Computed values

Ag2HgSnS2TeSe in P1; GGA-PBEsol; formation energy from the elements -0.19 eV/atom
Pb2BiNbO6 in P4/mmm; MACE-MPA-0 (machine-learned potential) (remark: without LO-TO splitting); highest phonon wavenumber at q = 0 (without LO–TO splitting) 690 cm-1
Cs3K2AuSb2 in R-3m, -1.2% biaxial strain in the (0001) plane; GGA-PBEsol; average volume per atom 38.8 A^3/atom
MgGeO3 ilmenite, under uniaxial strain of -2% in the [0001] direction; r2SCAN+D3(BJ) (remark: without LO-TO splitting); highest phonon wavenumber at q = 0 (without LO–TO splitting) 734 cm-1 [experiment: unstrained MgGeO3 (R-3): highest zone-centre phonon = 722 cm⁻¹ (powder, Raman and infrared spectroscopy)]
CoNi2Ga3 in P4/mmm, P = 4 GPa; AM05; average volume per atom 11.4 A^3/atom
Cu2CdGeSe2Te2 in C2; SevenNet-l3i5 (machine-learned potential); formation energy from the elements -0.27 eV/atom
ordered Mg0.5Zn0.5Se0.375S0.625 in P1; r2SCAN meta-GGA; theoretical density 3.512 g/cm³; mean nearest-neighbor separation 2.387 Å; unit-cell edge length a 6.462 Å; cell length b 6.931 Å; c lattice constant 7.980 Å; avg. distance from S to its 4 NNs 2.398 Å
YTi2TaO8 in I-4m2; PET-OMat-S+D3(BJ) (machine-learned potential); frequency of the lowest Γ-point optical mode (negative values denote imaginary frequencies) 112.6 cm-1; directionally averaged lattice thermal conductivity κL at 300 K 3.180 W m⁻¹ K⁻¹; in-plane (⊥ c) lattice thermal conductivity at 300 K 2.860 W m⁻¹ K⁻¹; lattice thermal conductivity in the c direction at 300 K 3.820 W m⁻¹ K⁻¹; isotopically pure lattice thermal conductivity κ_pure at 300 K, averaged over x, y and z 3.182 W m⁻¹ K⁻¹
YMoGe in P4/nmm, cell parameters taken from YTaGe; HISS; theoretical Eg 0.00 eV
Ta5W in P4/mmm; rev-vdW-DF2; theoretical Eg 0.00 eV
InGa2Ge in R-3m; mBEEF; near-Fermi-level density of states (DOS, window half-width ≈ 0.2 eV) 0.414 states/eV per atom; average Fermi velocity 11.60 10⁵ m/s
infinite-layer SrCuO2 in P4/mmm, +1.5% uniaxial strain along [100]; mBEEF; theoretical Eg 0.00 eV [experiment: unstrained SrCuO2 (phase not stated): optical gap = 1.8 eV]
TeSe3O8 in Ama2; r2SCAN+D4; CBM effective mass 0.70 m0
CaMg2Ag2 in I4/mmm, (100)-plane biaxial strain: +2%; HSE06 hybrid DFT; frequency of the lowest Γ-point optical mode (negative values denote imaginary frequencies) 79.19 cm-1
InAlO3 in C2/m; r2SCAN+D3(BJ); theoretical density 5.511 g/cm³; mean nearest-neighbor separation 1.841 Å; unit-cell edge length a 12.14 Å; cell length b 3.143 Å; c lattice constant 6.091 Å; conventional-cell β 100.2 deg
CaBe5As4 in P-3m1; GGA-PBEsol; theoretical Eg 0.28 eV
Ti in P6/mmm; MS2; near-Fermi-level density of states (DOS, window half-width ≈ 0.2 eV) 0.794 states/eV per atom; average Fermi velocity 2.112 10⁵ m/s
Ba4SbCl5 in Immm; r2SCAN meta-GGA (remark: doubtful: differences from other cells or methods may come from unequal k-meshes, smearings or other settings); average electronic part of the relative permittivity 3.690
In4Ga3N2As5 in R3m; r2SCAN meta-GGA; theoretical density 5.626 g/cm³; mean nearest-neighbor separation 2.366 Å; unit-cell edge length a 3.976 Å; c lattice constant 69.27 Å; ⟨dNN⟩ (N site, 4-fold coordination) 2.295 Å
CaAu2GeS4 in I222, on the lattice of CaAg2GeS4; PBEsol+D3(BJ); near-Fermi-level density of states (DOS, window half-width ≈ 0.2 eV) 0.025 states/eV per atom
Al7As4Sb3 in R3m; HSE06 hybrid DFT; theoretical minimum direct band gap 1.229 eV
ZnSnPAs in I2_12_12_1; HSE06 hybrid DFT; formation energy from the elements -0.26 eV/atom
alpha-PbO in P4/nmm; GLLB-SC; theoretical minimum direct band gap 3.741 eV [experiment: smallest direct gap = 2.84 eV (300 K, optical absorption)]
Cs2AgCl7 in I4/mmm; DD-RSH-CAM; theoretical minimum direct band gap 2.461 eV